Simulation summary

[DFT (r2SCAN)] monoclinic Na₂LaI₅ (space group C2/m): atomic volume = 43.5 Å3/atom
[DFT (r2SCAN)] ThS (space group P63/mmc): intrinsic resistivity at 300 K = 29.1 μΩ cm [experiment: ThS (Fm-3m): resistivity = 20 μΩ cm (polycrystal, 295 K, approximate value)]
[hybrid DFT (HSE06)] orthorhombic Sc(CN₂)F (space group Pmmm): atomic volume = 14.3 Å3/atom
[rev-vdW-DF2] trigonal W₂B₂Se₅S (space group P3m1): total magnetic moment per atom = 0.00 μB/atom
[r2SCAN+rVV10] trigonal CaPb₂Po₃ (space group P3̄m1): atomic volume = 35.9 Å3/atom
[hybrid DFT (HSE06)] monoclinic ThZr(CN₂)N₂ (space group Pm): calculated bandgap = 3.50 eV
[DFT-PBEsol] hexagonal Sr₂Tl₃Pb₃ (space group P6̄m2): enthalpy of formation = -0.34 eV atom⁻¹
[DFT (r2SCAN)] UTc2 (space group R-3m): Fermi velocity v_F = 2.37 10⁵ m/s
[hybrid DFT (HSE06)] orthorhombic LiSr₂NiN₂ (space group Pmmm): ρ = 4.30 g/cm3
[optB86b-vdW] LiSrN (space group P42/mmc): atomic volume = 17.9 Å3/atom
[DFT (r2SCAN)] orthorhombic RbCu₂VS₄ (space group Ama2): atomic volume = 22.9 Å3/atom [experiment: volume = 22.71 Å³/atom (293 K, diffraction)]
[DFT (r2SCAN)] YC (space group Pnma): atomic volume = 15.8 Å3/atom
[r2SCAN+rVV10] rhombohedral BiClF₂ (space group R3m): ferroelectric double-well depth = 37.2 meV per atom, barrier height ΔE for switching the polarization from +P to −P = 46.0 meV per atom
[DFT (r2SCAN)] hexagonal Zr₂B₂S (space group P6̄m2): ħω_p (r²SCAN) = 2.82 eV, 300 K resistivity of 8-nm-wide square nanowires calculated with the r²SCAN functional = 43.8 μΩ cm, electrical resistivity due to phonon scattering at 77 K, calculated with Ziman's formula and the r2SCAN functional = 1.14 μΩ cm, temperature coefficient of resistivity (TCR) due to electron-phonon scattering at room temperature, calculated with r2SCAN = 0.46 % per K, Drude relaxation time at room temperature (r2SCAN) = 37.4 fs, ρ_max/ρ_min over crystal directions in r2SCAN = 1.9
[DFT (r2SCAN)] orthorhombic Ni₂AlO₄ (space group Cmmm): total magnetic moment per atom = 0.00 μB/atom
[DFT (r2SCAN)] hexagonal Hf₂Tc₃Ir (space group P6₃/mmc): width of the energy window where the principal components of Re ε differ in sign = 0.00 eV, C* value in CIELAB colour space = 3, CIE 1976 lightness (L*) = 83, redness (a*) = 0.00, CIELAB b* = 3, smallest principal plasma frequency ħω_p = 3.69 eV